Simulation summary

formula  symmetry  system  functional  remark  result  experiment
HfTiO4  I-4m2  +0.75% shear strain between [110] and [001]  HSEsol  doubtful: the cells may differ in a second way, such as a distortion that only some of them made, so their differences needn't come from the stated change  calculated VBM–CBM gap 3.99 eV  HfTiO4 (orthorhombic, Pbcn): optical gap 3.42 eV (nanostructure, nanocrystalline sputtered film, allowed indirect transition, optical transmission)
monoclinic Na₂AgBi₃S₆  C2/m  (001) in-plane biaxial strain of -1%  r2SCAN  -  electron band mass 0.26 m_e  -
tetragonal Hg₄MgSeTe₄  I4̄  -  r2SCAN  -  mean atomic volume 33.9 Å³ per atom  -
MgZnO2  Cm  +4.5% uniaxial strain along [001]  PBE  -  calculated VBM–CBM gap 1.77 eV  Mg0.5Zn0.5O (alloy): band gap 4.5 eV (film)
monoclinic Pb₂MoO₅ (lead oxymolybdate)  C2/m  +3% [100] uniaxial strain  PBEsol  -  cell parameter a 14.55 Å; lattice constant b 5.716 Å; c-axis lattice parameter 7.314 Å; density 7.061 g cm⁻³; mean distance to the closest neighbouring atom 1.969 Å; minimum first-shell coordination distance d_min of O 1.765 Å  Pb2MoO5 (C2/m): a = 14.222, b = 5.785, c = 7.326 Å (single crystal, single-crystal X-ray diffraction, on the paper's own axes); unstrained Pb2MoO5 (C2/m): density 7.1 g/cm³ (single crystal)
rhombohedral Si₇Ge₃Sn₄  R3m  at 4.5 GPa  r2SCAN  -  cell parameter a 4.004 Å; c-axis lattice parameter 69.91 Å; density 4.563 g cm⁻³; mean distance to the closest neighbouring atom 2.429 Å; minimum first-shell coordination distance d_min of Si 2.327 Å; maximum first-shell bond length around silicon 2.538 Å  -
rhombohedral CrSnTe₃  R3̄  -  LDA (VWN)  -  largest atomic spin magnetic moment 3.009 Bohr magnetons  -
tetragonal HfZrNbN₃  I4mm  (110) in-plane biaxial strain of +1%  PBEsol  doubtful: the average over energy may be far from the value at the Fermi level itself, and can even change the other way  DOS within ~0.2 eV of E_F 0.358 states/eV per atom  -